We ran DFT-HSE06 on CsNbBr₆ (space group R-3m) (in the CsNbCl₆ lattice) and found that its computed E_gap is 2.04 eV.
We ran DFT-HSE06 on Sn₃Ge₃Se₂Te₄ (space group Cm) (at 4.5 GPa) and found that its computed E_gap is 0.31 eV.
When Sr₂AsCl (space group R-3m) ((0001) plane strained biaxially by +3%, remaining dimensions unchanged) is calculated with PBEsol+D3, the computed E_gap is 1.46 eV.
When Hf₂NbBi (space group P4/mmm) is calculated with DFT-r2SCAN, the computed E_gap is 0.00 eV.
When VMoF₆ (space group R-3) ([11-20] axis strained by +2.25%, remaining dimensions unchanged) is calculated with HISS, the computed E_gap is 3.75 eV.
When AgRu7 (space group P4/mmm) is calculated with DFT-r2SCAN, the computed E_gap is 0.00 eV.
When TiRh₂ (space group Cmmm) is calculated with DFT-r2SCAN, the computed E_gap is 0.00 eV.
When GaSb (space group P4₂/mnm) is calculated with GLLB-SC, the computed E_gap is 0.27 eV. In the lab, GaSb (zinc blende, F-43m) shows a band gap of 0.72 eV (300 K, optical absorption).
We ran DFT-PBEsol on n = 3 Ruddlesden–Popper Sr₄Ti₃O₁₀ (-1.6% (110) biaxial strain) and found that its computed E_gap is 1.85 eV. In experiments on Sr4Ti3O10 (I4/mmm), the band gap is 3.39 eV (film, 49.3 nm, in the basal plane, ellipsometry and reflectivity).
We ran DFT-HSE06 on SnSe (space group P3m1) (+1.2% (0001) biaxial strain) (remark: doubtful) and found that its computed E_gap is 0.57 eV. In experiments on unstrained SnSe (orthorhombic distorted rock salt), the band gap is 0.9 eV (300 K, indirect).
We ran DD-PBE0 on Ga₂AlAs₃ (space group P3m1) (+1.2% (0001) biaxial strain) and found that its computed E_gap is 1.06 eV.
We ran DFT-PBEsol on Mo₄W₅ (space group P-3m1) and found that its computed E_gap is 0.00 eV.
We ran DFT-HSE06 on MgBe₃H₄F₄ (space group C2) and found that its computed E_gap is 7.27 eV.
We ran DFT-HSE06 on InGa₂P₃ (space group I-4m2) (+1.2% (001) biaxial strain) and found that its computed E_gap is 1.98 eV.
We ran DFT-HSE06 on Sr₂Cu (space group Fm-3m) (in the Sr₂Rh lattice) and found that its computed E_gap is 0.00 eV.
We ran SCAN on RbLi2SbBr6 (space group R-3) and found that its computed E_gap is 3.20 eV.